Simulation summary

We ran r²SCAN on Pd8PtAs2(110) surface (C2/m, #12) (7.7 Å film) and found that its density of states within about 0.2 eV of the Fermi level is 0.576 states/eV per atom.
When Ag5Pt(10-10) surface (P-62m, #189) (12.8 Å film) is calculated with r²SCAN, the surface energy is 1.1 J/m2.
When SnPbO3(100) surface (C2/m, #12) (12.5 Å film) is calculated with r²SCAN, the computed smallest direct gap is 2.588 eV. Experiment gives bulk SnPbO3 (Fd-3m) a band gap of 2.8 eV (powder, UV-vis diffuse reflectance).
When Li substituting for Ru in Ru2Al3 (I4/mmm) (5.56% Li) is calculated with r²SCAN, the lattice constant a is 3.077 Å, the lattice constant c is 14.34 Å, the mean distance from the doped site to its 14 nearest neighbours is 2.801 Å and the change in volume per atom is 0.388 %.